Computed values

Ba3MgS4 [I-43m] by PBE => mean atomic volume 27.4 Å³/atom
Sr2MgGe2O7 [P-421m] by PBE0 => mean atomic volume 14.9 Å³/atom
MgInAlS4 [I-4, tetragonal] by PBE => mean atomic volume 24.2 Å³/atom
KYMgCl6 [P312] by r2SCANh => mean atomic volume 26.8 Å³/atom
Mg2TiC2 [P-3m1, trigonal] by r2SCANh => mean atomic volume 13.5 Å³/atom
CoAl3 [P42/mnm] by PBE => mean atomic volume 15.3 Å³/atom
CsCuPdF6 [Imma] by r2SCAN => mean atomic volume 16.1 Å³/atom
Na2NbSbO6 [Imma, orthorhombic] by r2SCAN => mean atomic volume 13.9 Å³/atom
Pd3AuS4 [P42/m, tetragonal] by r2SCAN => mean atomic volume 18.0 Å³/atom
Na4SiO4 [P-1, triclinic] by r2SCAN => mean atomic volume 12.6 Å³/atom; vs experiment: volume = 12.71 Å³/atom (diffraction)
MnO2 [P-31m, trigonal] by r2SCAN => mean atomic volume 8.9 Å³/atom; vs experiment: MnO2 (P42/mnm): volume = 9.26 Å³/atom (diffraction)
Sc2ZrS4 [Cmmm, orthorhombic] by r2SCAN+rVV10 => mean atomic volume 19.6 Å³/atom
CaRu2Ga2 [I4/mmm, tetragonal] by r2SCAN => mean atomic volume 18.1 Å³/atom
Sr3CoPdO5 [C2/c, monoclinic] by r2SCAN+U => mean atomic volume 14.4 Å³/atom
perovskite KVF3 by PBE0 => mean atomic volume 14.2 Å³/atom; vs experiment: volume = 14.10 Å³/atom (diffraction)
Mn2O3 [Fdd2] by r2SCAN+U+rVV10 => mean atomic volume 10.0 Å³/atom; vs experiment: Mn2O3 (Ia-3): volume = 10.48 Å³/atom (diffraction)
stishovite (SiO2) [P42/mnm, tetragonal] by r2SCAN0 => mean atomic volume 7.6 Å³/atom; vs experiment: volume = 7.77 Å³/atom (300 K, diffraction)
SmPt6In [P4/mmm, tetragonal] by r2SCAN => mean atomic volume 17.0 Å³/atom
LaNi4RhH6 [P3m1] by r2SCAN => mean atomic volume 9.1 Å³/atom
Cs2BaF4 [Pbam] by HSE06 => mean atomic volume 26.4 Å³/atom
ZrVMo [Imma, orthorhombic] by PBE => mean atomic volume 17.4 Å³/atom
CsScSn2S6 [C2/m, monoclinic] by PBE => mean atomic volume 31.6 Å³/atom
Cs2SrCoO4 [P21/m, monoclinic] by r2SCAN+U => mean atomic volume 21.1 Å³/atom
Zr5Ga3 [P63/mcm] by r2SCAN => mean atomic volume 20.4 Å³/atom
SrAl2O4 [P6322, hexagonal] by r2SCAN+U => mean atomic volume 14.0 Å³/atom; vs experiment: SrAl2O4 (P21): volume = 13.71 Å³/atom (diffraction)
VO [P3m1, trigonal] by r2SCAN+U => mean atomic volume 10.1 Å³/atom; vs experiment: VO (Fm-3m): volume = 8.57 Å³/atom (diffraction)
Li5InO4 [C2/m] by r2SCAN => mean atomic volume 9.1 Å³/atom
Th2O3I2 [P-3m1, trigonal] by r2SCAN+rVV10 => mean atomic volume 23.5 Å³/atom
Sr5Sn3 [I4/mcm, tetragonal] by PBE => mean atomic volume 38.3 Å³/atom; vs experiment: volume = 36.60 Å³/atom (diffraction)
W2Os5B4 [R-3m, rhombohedral] by PBE => mean atomic volume 11.9 Å³/atom
Ba2PuTaO6 [Fm-3m, cubic] by r2SCAN => mean atomic volume 15.9 Å³/atom
NiRhO(AsO4) [C2/c, monoclinic] by r2SCAN+U => mean atomic volume 11.8 Å³/atom